ordered Zr₀.₇₅Ti₀.₂₅N in #221, Ti-site Mo (Mo_Ti), 1 in 4 by PBE => lattice constant a 4.527 Å, doped-site bond distance d_avg, averaged over the 6 nearest neighbours 2.337 Å, relative variation of the volume per atom 0.026 %
RbAgO in #139, Ag-site Pb (Pb_Ag), 1 in 12 by PBEsol => lattice constant a 10.06 Å, lattice parameter c 5.740 Å, doped-site bond distance d_avg, averaged over the 2 nearest neighbours 2.204 Å, relative variation of the volume per atom 1.590 %
GaAs, (101̄0) slab, about 10 Å thick by LDA => lattice constant a 3.969 Å, cell parameter along the b axis 6.544 Å, mean NN distance 2.400 Å, thickness between the outermost atoms 8.463 Å
ThMnSe₃ in #63, Se-site P (P_Se) (5-fold site), 5.56% P by PBEsol (remark: not the ground state) => lattice constant a 3.982 Å, cell parameter along the b axis 12.02 Å, lattice parameter c 9.230 Å, doped-site bond distance d_avg, averaged over the 5 nearest neighbours 2.725 Å, relative variation of the volume per atom -2.743 %
RhCo in P-6m2, Ni substituting for Co, 1 in 18 by PBEsol => lattice constant a 2.620 Å, lattice parameter c 4.137 Å, doped-site bond distance d_avg, averaged over the 12 nearest neighbours 2.594 Å, relative variation of the volume per atom 0.124 %
PbSnSe₂ in #166, Pb-site In (In_Pb), 1 in 7 by PBE => lattice constant a 4.334 Å, lattice parameter c 21.17 Å, doped-site bond distance d_avg, averaged over the 6 nearest neighbours 3.052 Å, relative variation of the volume per atom -0.898 %
ordered Ru₂As₀.₅P₀.₅ in #99, As-site Ge (Ge_As), 1 in 4 by r2SCAN => lattice constant a 3.805 Å, lattice parameter c 5.871 Å, doped-site bond distance d_avg, averaged over the 9 nearest neighbours 2.596 Å, relative variation of the volume per atom -0.109 %
CsSbO₃ in #221 by PBEsol => lattice constant a 4.136 Å, density ρ 7.103 g/cc, mean NN distance 2.239 Å, average bond length from Cs to its 12 closest atoms 2.925 Å
NbSSe in #160, S-site P (P_S), 25% P by PBE+D3(BJ) => lattice constant a 3.401 Å, lattice parameter c 17.78 Å, doped-site bond distance d_avg, averaged over the 3 nearest neighbours 2.439 Å, relative variation of the volume per atom 0.580 %
ReAl6 in Cmcm, Zn substituting for Al (site 2 of 3), 1 in 24 by PBE => lattice constant a 7.634 Å, cell parameter along the b axis 6.628 Å, lattice parameter c 9.053 Å, doped-site bond distance d_avg, averaged over the 11 nearest neighbours 2.811 Å, relative variation of the volume per atom -0.078 %
TlInP₂S₇ in #5, P-site As (As_P), 1 in 6 by PBE => lattice constant a 8.973 Å, cell parameter along the b axis 10.20 Å, lattice parameter c 6.874 Å, doped-site bond distance d_avg, averaged over the 4 nearest neighbours 2.205 Å, relative variation of the volume per atom 1.187 %
CuS in #131, Cu-site Ag (Ag_Cu), 1 in 16 by PBEsol => lattice constant a 3.449 Å, lattice parameter c 5.957 Å, doped-site bond distance d_avg, averaged over the 4 nearest neighbours 2.456 Å, relative variation of the volume per atom 1.389 %
SrLaGaO4 in Imm2, under -1.5% of biaxial strain in the (100) plane by PBEsol => lattice constant a 3.783 Å, cell parameter along the b axis 3.890 Å, lattice parameter c 12.30 Å
Ga₃Al₄PAs₆ in #8 by PBE => lattice constant a 13.38 Å, cell parameter along the b axis 4.036 Å, lattice parameter c 12.10 Å, density ρ 4.077 g/cc, mean NN distance 2.455 Å, conventional-cell β 95.74 °
ZrTaB4 in P6/mmm by PBEsol => lattice constant a 3.118 Å, lattice parameter c 6.773 Å
L12 Pt₃Pb in #221 by PBEsol => lattice constant a 4.067 Å; vs lab value: a = 4.058 Å (L1_2)
ordered W₀.₅Mo₀.₅S₂ in #187 by r2SCAN+D3(BJ) => lattice constant a 3.169 Å, lattice parameter c 12.36 Å
PtPdGeSi in #26 by r2SCAN => lattice constant a 3.590 Å, cell parameter along the b axis 6.136 Å, lattice parameter c 5.667 Å, density ρ 10.70 g/cc, mean NN distance 2.459 Å, minimum interatomic distance 2.436 Å
corundum-type Ga₂O₃ by PBEsol => lattice constant a 5.005 Å, lattice parameter c 13.45 Å, density ρ 6.400 g/cc, mean NN distance 1.932 Å, minimum interatomic distance 1.932 Å; vs lab value: a = 4.982, c = 13.439 Å (corundum), density 6.4762 g/cm³ (α (corundum type), 297 K, X-ray density)
ZrV₂ in #141, under -1.2% of biaxial strain in the (001) plane by PBEsol => lattice constant a 5.068 Å, lattice parameter c 7.409 Å
NiAl in R-3m, Li substituting for Ni, 1 in 16 by PBE => lattice constant a 2.735 Å, lattice parameter c 11.77 Å, doped-site bond distance d_avg, averaged over the 12 nearest neighbours 2.658 Å, relative variation of the volume per atom 0.834 %
InSc₂Al₂N₅ in #12 by PBE => lattice constant a 10.40 Å, cell parameter along the b axis 3.098 Å, lattice parameter c 7.575 Å, density ρ 5.125 g/cc, mean NN distance 2.135 Å, average bond length from In to its 6 closest atoms 2.295 Å
In5P3As2 in Cm, Sn substituting for In (site 3 of 3), 1 in 15 by r2SCAN => lattice constant a 7.337 Å, cell parameter along the b axis 21.19 Å, lattice parameter c 4.261 Å, doped-site bond distance d_avg, averaged over the 4 nearest neighbours 2.632 Å, relative variation of the volume per atom 1.144 %
BeSnAs2 in R3m, Al substituting for Sn, 1 in 7 by PBE => lattice constant a 3.973 Å, lattice parameter c 19.77 Å, doped-site bond distance d_avg, averaged over the 4 nearest neighbours 2.472 Å, relative variation of the volume per atom -1.802 %
ScAlN2 in R-3m, C substituting for N, 1 in 14 by PBE => lattice constant a 3.073 Å, lattice parameter c 14.81 Å, doped-site bond distance d_avg, averaged over the 6 nearest neighbours 2.174 Å, relative variation of the volume per atom 0.947 %
ordered Mg₀.₇₅Zn₀.₂₅O in #47, Mg-site In (In_Mg) (site 1 of 2), 4.17% In by PBEsol => lattice constant a 3.018 Å, cell parameter along the b axis 4.253 Å, lattice parameter c 6.023 Å, doped-site bond distance d_avg, averaged over the 6 nearest neighbours 2.187 Å, relative variation of the volume per atom 2.316 %
ullmannite-type PdSbS, Sb-site Pb (Pb_Sb), 1 in 8 by r2SCAN => lattice constant a 6.247 Å, doped-site bond distance d_avg, averaged over the 4 nearest neighbours 2.718 Å, relative variation of the volume per atom 0.251 %
GeSi2O6 in C2, Ga substituting for Si, 1 in 8 by PBEsol => lattice constant a 8.688 Å, cell parameter along the b axis 4.957 Å, lattice parameter c 5.513 Å, doped-site bond distance d_avg, averaged over the 4 nearest neighbours 1.824 Å, relative variation of the volume per atom 1.694 %
GeSi₃C₃Sn in #8 by r2SCAN => lattice constant a 12.72 Å, cell parameter along the b axis 3.356 Å, lattice parameter c 5.923 Å
Mg₄HfN₄ in #215, N-site C (C_N), 1 in 16 by PBEsol => lattice constant a 4.902 Å, doped-site bond distance d_avg, averaged over the 5 nearest neighbours 2.215 Å, relative variation of the volume per atom 1.061 %
orthorhombic tridymite (SiO₂) in #20 by PBE => lattice constant a 5.030 Å, cell parameter along the b axis 8.903 Å, lattice parameter c 8.408 Å, density ρ 2.120 g/cc, mean NN distance 1.631 Å, minimum interatomic distance 1.625 Å; vs lab value: a = 5.034, b = 8.755, c = 8.212 Å (diffraction, on the paper's own axes), density 2.26 g/cm³ (α-tridymite)
Ru3Pt in P-6m2, Ag substituting for Ru (site 3 of 4), under -1% of biaxial strain in the (0001) plane, 16.7% Ag by PBEsol => lattice constant a 2.680 Å, lattice parameter c 17.95 Å, doped-site bond distance d_avg, averaged over the 12 nearest neighbours 2.772 Å, relative variation of the volume per atom 2.756 %